Simulation summary

Within r2SCAN meta-GGA, zinc-blende GaN (F-43m) is found to have a D_calc of 6.077 g/cm³, a mean nearest-neighbour distance of 1.951 Å, a lattice parameter a of 4.506 Å and a mean Ga–neighbor distance (4 nearest neighbors) of 1.951 Å. In experiments on it, the density is 6.095 g/cm³ (zincblende) and a = 4.5 Å (cubic).
RhAlBr6 (C2) was studied in PET-OMat-S+D3(BJ) (machine-learned potential), where its formation enthalpy equals -1.06 eV atom⁻¹.
rutile GeO2 (P42/mnm) (+1% uniaxial strain along [110]) was studied in DFT-LDA (remark: without LO-TO splitting), where its highest Γ-point phonon frequency equals 832 cm⁻¹. Measurements on unstrained GeO2 (rutile-type, P42/mnm) find a highest zone-centre phonon of 873 cm⁻¹ (300 K, micro-Raman spectroscopy).
Ti2Se (P63/mmc) was studied in GGA-PBEsol (remark: doubtful), where its ab-plane electron-phonon resistivity at 300 K equals 62.44 micro-ohm cm, its phonon-limited electrical resistivity ρc at 300 K equals 206.6 micro-ohm cm, its EPC constant λ equals 0.179 and its electronic mean free path ℓ at 300 K equals 4.091 nm.
intermetallic Nb2CrCu (Fm-3m, no. 225) was studied in HSE06 hybrid DFT (remark: doubtful: it includes the strain energy of another functional's geometry), where its formation enthalpy equals 0.38 eV atom⁻¹.
Within HSE06 hybrid DFT, cadmium beryllium zinc sulfide (CdBeZn2S4) (P3m1, no. 156) is found to have a calculated energy band gap of 2.94 eV.
Within HSE06 hybrid DFT, YAu2In2 (I4/mmm) is found to have an electronic DOS in a window of about ±0.2 eV centered on the Fermi energy of 0.400 states/eV per atom.
ordered FeSn0.5Ge0.5 (Fm-3m, no. 225) (with the lattice vectors of Fe2AlGe) was studied in mBEEF, where its electronic DOS in a window of about ±0.2 eV centered on the Fermi energy equals 0.447 states/eV per atom, its Fermi velocity averaged over the Fermi surface equals 1.831 10⁵ m/s and its largest local spin magnetic moment μ_spin equals 0.000 μ_B.
Within r2SCAN meta-GGA, intermetallic HfGa5 (Cmmm, no. 65) is found to have a calculated energy band gap of 0.00 eV.
calcium cadmium zinc selenide (CaCd2ZnSe4) (R3m, no. 160) was studied in SCAN+rVV10, where its calculated energy band gap equals 1.19 eV.
Within r²SCAN+SOC, Cd3GeN (Pm-3m, no. 221) is found to have an electronic DOS in a window of about ±0.2 eV centered on the Fermi energy of 0.450 states/eV per atom.
Within rev-vdW-DF2+U, ordered CrIn0.5Ga0.5O3 (Pm, no. 6) is found to have a magnetic moment per atom of 0.60 μ_B/atom.
ZnSiO3 (R-3c) was studied in r2SCAN meta-GGA, where its atomic volume equals 10.7 A^3/atom. In experiments on ZnSiO3 (C2/c), the volume is 11.05 Å³/atom (diffraction).
AuAsO2 (P21/m) (+1.6% biaxial strain in the (001) plane) was studied in GGA-PBEsol, where its lattice parameter a equals 6.216 Å, its unit-cell parameter b equals 3.110 Å, its lattice parameter c equals 6.604 Å, its D_calc equals 8.610 g/cm³, its mean nearest-neighbour distance equals 1.922 Å and its shortest Au–neighbor distance in the first coordination shell equals 2.042 Å.
ordered ScSe0.5S0.5 (P6_3/mmc, no. 194) was studied in HSE06 hybrid DFT, where its calculated energy band gap equals 0.00 eV.
PdCu2 (C2/m) (at 8 GPa) was studied in GGA-PBEsol (remark: without LO-TO splitting), where its highest Γ-point phonon frequency equals 274 cm⁻¹.
intermetallic LaLu2Cu (P4mm, no. 99) was studied in r²SCAN+SOC, where its formation enthalpy equals -0.04 eV atom⁻¹.
Sr2LuPO6 (Fm-3m, no. 225) (initial space group R-3) was studied in vdW-DF-cx, where its atomic volume equals 11.8 A^3/atom.
intermetallic Sc2HfAu2 (P-3m1, no. 164) was studied in HSE06 hybrid DFT, where its electronic DOS in a window of about ±0.2 eV centered on the Fermi energy equals 0.539 states/eV per atom.
CsTlGeCl5Br (Imm2, no. 44) was studied in r2SCAN meta-GGA, where its lowest q = 0 optical phonon frequency ν_opt (minus sign if imaginary) equals 12.27 cm⁻¹, its ⟨ε∞⟩ equals 3.296 and its static refractive index n(0) averaged over directions equals 1.815.
Ni6InSb (P-6m2) was studied in GGA-PBEsol, where its atomic volume equals 12.4 A^3/atom.
Within GGA-PBEsol, intermetallic LaScGa2 (Fm-3m, no. 225) is found to have an atomic volume of 22.0 A^3/atom.
Within r2SCAN meta-GGA, aluminium nitride (R3m, no. 160) (pressure: 2.5 GPa) is found to have an atomic volume of 10.3 A^3/atom. Measurements on AlN (P63mc) at ambient pressure find a volume of 10.43 Å³/atom (diffraction).
Within HISS, SrCu2SiS4 (I-42m) (+1.2% biaxial strain in the (001) plane) is found to have a lowest q = 0 optical phonon frequency ν_opt (minus sign if imaginary) of 53.49 cm⁻¹.